Simulation summary

1. Pb3GeO6 in R-3, rhombohedral, on the lattice of Pb3SnO6: r²SCAN (remark: without LO-TO splitting) highest optical phonon frequency at Γ 563 cm⁻¹
2. YNaO2 in C2/m, monoclinic: r2SCAN+D3(BJ)-ATM (remark: without LO-TO splitting) highest optical phonon frequency at Γ 490 cm⁻¹
3. SrNbNO2 in P4mm, tetragonal, +4.5% shear strain between [100] and [001]: r2SCAN+D3(BJ)-ATM (remark: without LO-TO splitting) highest optical phonon frequency at Γ 822 cm⁻¹
4. cubic KTaO3, +3.6% shear strain between [001] and [110]: r²SCAN (remark: without LO-TO splitting) highest optical phonon frequency at Γ 547 cm⁻¹; vs experimental value: unstrained KTaO3 (cubic perovskite, Pm-3m): highest zone-centre phonon 838 cm⁻¹ (295 K, infrared reflectance)
5. 2H-SiC in P6_3mc, hexagonal, +2.4% shear strain between [11-20] and [1-100]: Tersoff (force field) (remark: without LO-TO splitting) highest optical phonon frequency at Γ 1009 cm⁻¹; vs experimental value: unstrained SiC (3-layer polytype, F-43m): highest zone-centre phonon 795 cm⁻¹ (Raman)
6. SrPd2As2 in I4/mmm: PBEsol (remark: without LO-TO splitting) highest optical phonon frequency at Γ 209 cm⁻¹
7. MgHgZn2S4 in P-4m2, tetragonal: r²SCAN (remark: without LO-TO splitting) highest optical phonon frequency at Γ 385 cm⁻¹
8. TiPd7 in Fm-3m, cubic, +3% biaxial strain in the (001) plane, other dimensions held: PET-OMat-S (machine-learned potential) (remark: without LO-TO splitting) highest optical phonon frequency at Γ 189 cm⁻¹
9. In2Ga2PSbAs2 in Pm, monoclinic, on the lattice of In2Al2PSbAs2: PET-OMat-S (machine-learned potential) (remark: without LO-TO splitting) highest optical phonon frequency at Γ 299 cm⁻¹
10. Ba3Ca3Bi2SbH3 in R32: PBEsol (remark: without LO-TO splitting) highest optical phonon frequency at Γ 844 cm⁻¹
11. YZrAs2 in R-3m, rhombohedral: HSE06 (remark: without LO-TO splitting) highest optical phonon frequency at Γ 241 cm⁻¹
12. ZnHgSTe in Pmm2, orthorhombic: SOGGA (remark: without LO-TO splitting) highest optical phonon frequency at Γ 277 cm⁻¹
13. SrCO3 in R3m, rhombohedral, +2% uniaxial strain along [1-100], other dimensions held: BEEF-vdW (remark: without LO-TO splitting) highest optical phonon frequency at Γ 1389 cm⁻¹; vs experimental value: unstrained SrCO3 (Pnma): highest zone-centre phonon 1546 cm⁻¹ (298 K, Raman spectroscopy)
14. RuPt in P4/mmm, +2.25% shear strain between [100] and [001]: HSE06 (remark: without LO-TO splitting) highest optical phonon frequency at Γ 212 cm⁻¹
15. CaMgTe2 in Cmcm, orthorhombic: PBEsol (remark: without LO-TO splitting) highest optical phonon frequency at Γ 268 cm⁻¹
16. Mg4TaVAs6 in Cm, monoclinic: r²SCAN (remark: without LO-TO splitting) highest optical phonon frequency at Γ 353 cm⁻¹